Simulation summary

Sr4As2ClBr [P-1] (P-1 order) was studied in r2SCAN, where its conduction-band effective mass equals 0.45 m_0.
Within r2SCAN, monoclinic Lu2TaNbO8 [P2] is found to have an absorption edge at α = 10 μm⁻¹ of 4.627 eV, a reflectance at 589 nm of 14.96 %, a real refractive index (589 nm) of 2.262, a k at 589 nm of 0.000, a real refractive index (193 nm) of 2.369 and a k at 193 nm of 0.957.
orthorhombic In2GaBP4 [Pmm2] was studied in r2SCAN, where its calculated bandgap equals 0.75 eV.
Within PBEsol, tetragonal K2PtI6 [P4/mnc] is found to have an average volume per atom of 36.3 Å³/atom. Experiment gives K2PtI6 (P4/mnc) a volume of 37.90 Å³/atom (diffraction).